Simulation summary

B2 C1 Mo3 in Amm2 (fixed Ta$_3$CB$_2$ cell) was studied in DFT-PBEsol, where its computed bandgap energy equals 0.0 eV.

Within DFT-PBEsol, ordered Ga$_{0.125}$Al$_{0.875}$As in P$\bar{4}$m2 (under biaxial strain of +3% in the (001) plane) is found to have a computed bandgap energy of 1.0 eV.

Within MS2, an atomically thin sheet of Ga1 S1 Se1 Tl1 is found to have a computed bandgap energy of 0.7 eV.

K3BaSe2I in P4/mmm was studied in GW (G0W0 from PBE), where its computed bandgap energy equals 2.1 eV.

Within PBE+D3(BJ), Cd6S3Se2Te in P4/mmm (at 4 GPa) is found to have a computed bandgap energy of 0.0 eV.

When unstrained SiO2 (amorphous) is measured, the band gap is 8.9 eV (approximate). Within HSE06@PBE, beta-quartz silicon(IV) oxide (+1% [1$\bar{1}$00] uniaxial strain) is found to have a computed bandgap energy of 7.5 eV.

Experiment gives unstrained CsSnCl1.5Br1.5 (alloy, Pm-3m) a band gap of 2.26 eV (diffuse reflectance). Br3 Cl3 Cs2 Sn2 in Pmm2 (under biaxial strain of +2.4% in the (001) plane) was studied in DFT-HSE06, where its computed bandgap energy equals 1.6 eV.

Within DFT (LDA), ordered MoSe$_{0.25}$S$_{1.75}$ in Cm is found to have a computed bandgap energy of 0.7 eV.

As measured, Mg0.5Zn0.5O (alloy, P63mc) has a band gap of 4.5 eV (film). ordered Mg$_{0.5}$Zn$_{0.5}$O in Cm (Cm chemical order, 50% hetero-pairs) was studied in PBE0@PBE, where its computed bandgap energy equals 4.3 eV.

ordered Zr$_{0.25}$Ti$_{0.75}$O$_2$ in C222 (under biaxial strain of +2.4% in the (100) plane) was studied in DFT-PBE, where its computed bandgap energy equals 2.3 eV.

carbon dioxide (CO$_2$) in C2/c was studied in DFT-r2SCAN, where its computed bandgap energy equals 7.7 eV.

Within HSE06@PBE, Ge2 N8 Si1 Sn3 in Pm (+0.75% [100] uniaxial strain) is found to have a computed bandgap energy of 2.0 eV.